First-principles data

Crystal & Symmetry & Case & experiment & Functional & Volume [Å³ per atom] \\
\hline
stishovite (SiO$_2$) & P4$_2$/mnm & at 8 GPa & SiO2 (P42/mnm) at ambient pressure: volume 7.77 Å³/atom (diffraction) & r²SCAN & 7.6 \\